Calculated properties

Task: estimate the AM05 result for CdMnO2 (space group R-3m) (+2.4% biaxial strain in the (0001) plane, other dimensions held).
Answer: total magnetic moment per atom 1.24 μB/atom

Task: estimate the vdW-DF-cx result for CrO3Ru (space group R3c) (remark: not the ground state).
Answer: total magnetic moment per atom 0.00 μB/atom

Task: estimate the DFT (PBEsol) result for a nanosheet of CrNbSe4 (+1.2% biaxial strain in its plane).
Answer: total magnetic moment per atom 0.40 μB/atom

Task: estimate the AM05 result for orthorhombic CrO4V (remark: not the ground state).
Answer: total magnetic moment per atom 0.50 μB/atom

Q: What does LAK give for SrCaScIrO6 (space group F-43m)?
A: The total magnetic moment per atom is 0.20 μB/atom.

Q: What does r2SCAN meta-GGA give for AgCr3F6O2 (space group P2_1/c)?
A: The total magnetic moment per atom is 0.25 μB/atom.

Q: What does r2SCAN meta-GGA give for Ba2MnO6Ti (space group P4/mmm) (remark: not the ground state)?
A: The total magnetic moment per atom is 0.31 μB/atom.

Q: What does PBE+U give for Cd2MnNb2O8 (space group C2/c)?
A: The total magnetic moment per atom is 0.00 μB/atom.

Q: What does RPBE give for O3-NaO2Ru (-3% uniaxial strain along [0001])?
A: The total magnetic moment per atom is 0.25 μB/atom.

Task: estimate the rVV10 result for CoFe2Ni (space group Fm-3m).
Answer: total magnetic moment per atom 1.92 μB/atom

Task: estimate the LAK result for Na2NiO2 (space group I4/mmm) (remark: not the ground state).
Answer: total magnetic moment per atom 0.40 μB/atom

Q: What does DFT (PBE) give for MnNiSb (space group I-4m2) (on the lattice of AuMnSb)?
A: The total magnetic moment per atom is 0.00 μB/atom.
Measurements on unstrained MnNiSb (C1b, F-43m) find a saturation moment per atom of 1.3 μB.

Q: What does r2SCAN meta-GGA give for MgO3Os (space group R-3)?
A: The total magnetic moment per atom is 0.20 μB/atom.

Q: What does DFT (PBEsol) give for Fe2Ni5Pt (space group Pmmm)?
A: The total magnetic moment per atom is 1.19 μB/atom.

Q: What does DFT-LDA give for Co4GeSn (space group P-6m2)?
A: The total magnetic moment per atom is 0.00 μB/atom.

Q: What does DFT (PBEsol) give for LaVO3 (space group Pnma) (-0.5% biaxial strain in the (001) plane)?
A: The total magnetic moment per atom is 0.40 μB/atom.

Task: estimate the DFT (PBE) result for CdMnSe2 (space group C2/m) (+1% biaxial strain in the (010) plane).
Answer: total magnetic moment per atom 0.00 μB/atom

Q: What does r2SCAN meta-GGA give for ErHgSn (space group F-43m)?
A: The total magnetic moment per atom is 0.87 μB/atom.

Q: What does r2SCAN meta-GGA give for MnSn2 (space group I4/mcm)?
A: The total magnetic moment per atom is 1.13 μB/atom.

Q: What does rSCAN give for Co2NiPd (space group P2_1/m) (+2% biaxial strain in the (100) plane)?
A: The total magnetic moment per atom is 1.18 μB/atom.

Q: What does r2SCAN meta-GGA give for Cu2F9K3Mn (space group P4/mmm)?
A: The total magnetic moment per atom is 0.20 μB/atom.

Q: What does PBE+U give for Ba4CoFe8O17 (space group C2)?
A: The total magnetic moment per atom is 0.23 μB/atom.

Task: estimate the r2SCAN meta-GGA result for FeO3Sc (space group R32) (on the lattice of FeGaO3).
Answer: total magnetic moment per atom 0.00 μB/atom

Q: What does DFT (PBEsol) give for SrFe2TiO6 (space group R32) (remark: not the ground state)?
A: The total magnetic moment per atom is 0.62 μB/atom.

Q: What does r2SCAN meta-GGA give for C2Mn7V (space group P4/mmm) (remark: doubtful)?
A: The total magnetic moment per atom is 1.67 μB/atom.

Task: estimate the PBE+U result for MnAuFeO4 (space group Pnma).
Answer: total magnetic moment per atom 1.14 μB/atom

Task: estimate the optB88-vdW result for WNbCrN3 (space group Imm2).
Answer: total magnetic moment per atom 0.46 μB/atom

Task: estimate the PBE+U result for Eu4LiSb2 (space group I-42d).
Answer: total magnetic moment per atom 4.14 μB/atom

Q: What does PBE+U give for Cr2V4O13 (space group Fmmm)?
A: The total magnetic moment per atom is 0.32 μB/atom.

Q: What does r2SCAN meta-GGA give for FeCoPtNi (space group Pmm2) (-1.6% uniaxial strain along [010])?
A: The total magnetic moment per atom is 1.49 μB/atom.
In the lab, unstrained Fe0.25Co0.25Ni0.25Pt0.25 (alloy, Fm-3m) shows a saturation moment per atom of 1.456 μB (50 K, isothermal magnetization curve).

Task: estimate the rev-vdW-DF2 result for MoSeTe3V (space group P3m1).
Answer: total magnetic moment per atom 0.15 μB/atom

Task: estimate the optB88-vdW result for Co3Th (space group R-3m) (+1% biaxial strain in the (0001) plane).
Answer: total magnetic moment per atom 0.11 μB/atom